r²SCAN+rVV10 predicts that Ba3Pb3Sr2Ta4O18 (P-6) has a volume per atom of 16.1 Å³/atom.

rigid-ion Morse (force field) predicts that zinc silicate phase III (+1% biaxial strain in the (010) plane) has a volume per atom of 12.3 Å³/atom. When unstrained Zn2SiO4 (R-3) is measured, the volume is 12.46 Å³/atom (diffraction).